{"formula": "rhombohedral Li2Ni3Ga", "sg": "R-3m", "case": "+2% isotropic strain within the (10-10) plane", "xc": "PET-OMat-S (machine-learned potential)", "average volume per atom [Å³/atom]": 13.4}
{"formula": "hexagonal SrZn2", "sg": "P6/mmm", "case": "at 3 GPa", "xc": "PET-OMat-S (machine-learned potential)", "average volume per atom [Å³/atom]": 23.7, "observed": "SrZn2 (Imma) at ambient pressure: volume 24.28 Å³/atom (diffraction)"}